DFT results

AuBiS2 in R-3m, +0.75% biaxial strain in the (0001) plane; GW (G0W0 from HSE06); computed smallest direct gap: 2.274 eV
In5Al2AsSb6 in R3m; HSE06; computed smallest direct gap: 0.190 eV
Sn3Ge2S10 in P-3m1, (0001)-plane biaxial strain: -2.4%; rVV10; computed smallest direct gap: 0.885 eV
CsPbO6I in P312; revPBE0; computed smallest direct gap: 3.929 eV
GaIn3As2P2 in Pmm2; HSE06; computed smallest direct gap: 0.976 eV
wolframite-type gallium tantalate; evGW@r2SCAN; computed smallest direct gap: 6.206 eV
indium monotelluride in R3m, (0001) in-plane biaxial strain of -4.5%, no out-of-plane cell relaxation; r2SCAN+D3(BJ); computed smallest direct gap: 1.521 eV; vs expt.: unstrained InTe (I4/mcm): band gap 0.22 eV (polycrystal, optical absorption)
BiMg2SbO6 in R-3; HSE06; computed smallest direct gap: 3.927 eV